Task: estimate the vdW-DF-C09 result for tetragonal CuAlGeSe4 [I-4] ((100) in-plane biaxial strain of -1%).
Answer: hole effective mass m_h* harmonically averaged over directions 0.280 mₑ

Experimentally, Ti (P6/mmm) has a = 4.627, c = 2.83 Å (polycrystal, X-ray diffraction). Experimentally, Ti (P63/mmc) has a density of 4.5 g/cm³ (wire).
Q: What does DFT (PBE) give for omega-phase titanium?
A: The ρ is 4.634 g/cc, the mean nearest-neighbor separation is 2.707 Å, the unit cell dimension a is 4.581 Å, the lattice parameter c is 2.831 Å and the minimum distance from Ti to any other atom is 2.645 Å.

Q: What does DFT (PBEsol) give for a two-dimensional structure of PtAsF (remark: doubtful)?
A: The E_vac − E_VBM is 6.1 eV.

Q: What does DFT (PBEsol) give for orthorhombic intermetallic TiMo [Cmmm] (applied [100]–[010] shear of +3.38%)?
A: The minimum optical phonon frequency ω_min at the Γ point (imaginary modes negative) is 174.5 cm^-1.

Q: What does r2SCAN meta-GGA give for Ti2CSn MAX phase [P63/mmc] (remark: without LO-TO splitting)?
A: The highest-frequency Γ mode without LO–TO splitting is 609 cm^-1.

Q: What does DFT (PBEsol) give for trigonal ordered Mg0.25Cd0.25Zn0.5O [P3m1] ((11-20) in-plane biaxial strain of -1%)?
A: The unit cell dimension a is 3.300 Å, the lattice parameter c is 10.72 Å, the ρ is 5.384 g/cc, the mean nearest-neighbor separation is 1.986 Å, the smallest first-neighbour distance of magnesium is 1.952 Å and the d_max from Mg to its first coordination shell is 1.993 Å.

Q: What does r2SCAN meta-GGA give for orthorhombic niobium titanium molybdenum nitride NbTiMoN3 [Amm2] ((001) in-plane biaxial strain of +0.8%)?
A: The unit cell dimension a is 2.828 Å, the lattice parameter b is 2.933 Å, the lattice parameter c is 14.93 Å, the ρ is 7.477 g/cc, the mean nearest-neighbor separation is 2.175 Å and the smallest first-neighbour distance of niobium is 2.186 Å.

Task: estimate the DFT (PBEsol) result for monoclinic ordered Al0.5In0.5N [Cm].
Answer: mean atomic volume 13 A^3/atom

Task: estimate the DFT-LDA result for tetragonal PbGeO2 [P4mm].
Answer: hole effective mass m_h* harmonically averaged over directions 1.099 mₑ

Q: What does DFT-LDA give for orthorhombic ordered GeZr0.5Ti0.5O3 [Pmm2]?
A: The enthalpy of formation is -2.5 eV/atom.

Task: estimate the DFT (PBEsol) result for cubic tantalum mononitride (remark: without LO-TO splitting).
Answer: highest-frequency Γ mode without LO–TO splitting 415 cm^-1

Q: What does GFN1-xTB (tight binding) give for CuAu-ordered Ga0.5Al0.5As [P-4m2]?
A: The mean atomic volume is 23 A^3/atom.

Task: estimate the DFT (PBEsol) result for trigonal ordered Sn0.25Ge0.75 [P3m1] ((0001) in-plane biaxial strain of +0.8%).
Answer: computed bandgap energy 0.0 eV

Task: estimate the SCC-DFTB (tight binding) result for hcp elemental silver (uniaxially strained by -1% along [0001]).
Answer: minimum optical phonon frequency ω_min at the Γ point (imaginary modes negative) 40.27 cm^-1

Task: estimate the GFN1-xTB (tight binding) result for monoclinic iridium platinum nickel silicide IrPtNi6Si8 [Pm] (remark: doubtful: it relaxed to a cell whose proportions differ from the given one's by over 8%).
Answer: mean atomic volume 14 A^3/atom

Task: estimate the PBE+U result for Ba3NbV2O9 [P1].
Answer: largest single-site spin moment (m_max) 1.820 μ_B

Q: What does DFT (PBEsol) give for monoclinic magnesium zinc oxide Mg2ZnO3 [C2/m] ((001) in-plane biaxial strain of -3%)?
A: The minimum optical phonon frequency ω_min at the Γ point (imaginary modes negative) is 148.4 cm^-1, the average electronic part of the relative permittivity is 3.716 and the long-wavelength index of refraction (isotropic average) is 1.928.

Q: What does vdW-DF2 give for tetragonal lead tin hafnium oxide Pb3SnHf2O9 [P4/mmm] (remark: doubtful: it includes the strain energy of another functional's geometry)?
A: The enthalpy of formation is -2.3 eV/atom.

Q: What does DFT (PBE) give for CaMgNb2P4 [P4/mmm]?
A: The enthalpy of formation is -0.6 eV/atom.

Task: estimate the DFT (PBE) result for lacunar spinel V4AlS8 [F-43m] (applied [001]–[110] shear of +3.38%).
Answer: net magnetic moment μ 0.4 μB/atom

Task: estimate the SevenNet-l3i5 (machine-learned potential) result for tetragonal ordered Hf0.5Ti0.5RuO4 [P4mm].
Answer: mean atomic volume 10 A^3/atom

Task: estimate the PBE+U result for orthorhombic strontium iron gallium oxide SrFeGaO4 [Pnma].
Answer: largest single-site spin moment (m_max) 4.280 μ_B

Q: What does PBE+SOC give for trigonal gallium aluminum antimonide GaAl2Sb3 [P3m1] ((10-10) in-plane biaxial strain of +1.6%)?
A: The energy relative to the unstrained structure is 4.584 meV/atom and the half-trace of the in-plane stress tensor (compression negative) is 1.486 GPa.

In experiments on MnTe (Fm-3m) at ambient pressure, the volume is 26.73 Å³/atom (diffraction).
Q: What does SevenNet-l3i5 (machine-learned potential) give for hexagonal manganese(II) telluride [P6_3/mmc] (at 4 gigapascals)?
A: The mean atomic volume is 17 A^3/atom.

When MoN (P-6m2) is measured, a = 2.86, c = 2.804 Å (WC type). When MoN (hexagonal) is measured, the density is 9.2 g/cm³ (298 K).
Task: estimate the DFT (PBEsol) result for WC-type MoN [P-6m2].
Answer: unit cell dimension a 2.844 Å, lattice parameter c 2.826 Å, ρ 9.223 g/cc, mean nearest-neighbor separation 2.166 Å, smallest first-neighbour distance of nitrogen 2.166 Å and d_max from N to its first coordination shell 2.166 Å

Task: estimate the DFT (PBEsol) result for PdNi5Al6 [C2/m].
Answer: unit cell dimension a 8.214 Å, lattice parameter b 5.781 Å, lattice parameter c 6.471 Å, ρ 6.394 g/cc, mean nearest-neighbor separation 2.481 Å and β (conventional cell) 108.3 degrees

In experiments on SnFCl (Pnma), the volume is 22.59 Å³/atom (diffraction).
Q: What does vdW-DF2 give for tetragonal SnFCl [P4/nmm]?
A: The mean atomic volume is 22 A^3/atom.

Q: What does GFN1-xTB (tight binding) give for rhombohedral ordered Si0.5Ge0.5 [R-3m] (keeping the SiSn lattice)?
A: The Voigt–Reuss–Hill shear modulus is 29.41 GPa, the modulus of elasticity (Hill average) is 72.66 GPa, the C11 is 95.70 GPa, the C12 is 29.53 GPa, the C13 is 24.18 GPa and the C33 is 70.14 GPa.

Q: What does DFT (PBE) give for monoclinic indium copper oxide InCuO [C2/m] (remark: without LO-TO splitting)?
A: The highest-frequency Γ mode without LO–TO splitting is 634 cm^-1.

Task: estimate the DFT (PBE) result for triclinic ordered In0.25Ga0.25Al0.5Sb [P1] (P1 site ordering, fraction of unlike pairs = 50%).
Answer: configurational energy relative to the ordered Cm structure containing 46% unlike pairs 0.484 meV/atom

Task: estimate the revPBE result for hexagonal lithium niobium bromide LiNbBr3 [P6_3/mmc] (remark: doubtful).
Answer: density of states within about 0.2 eV of the Fermi energy 0.491 states/eV per atom

When NiS (P63/mmc) is measured, the volume is 13.60 Å³/atom (diffraction).
Task: estimate the DFT-LDA result for α-NiS [P63/mmc].
Answer: mean atomic volume 12 A^3/atom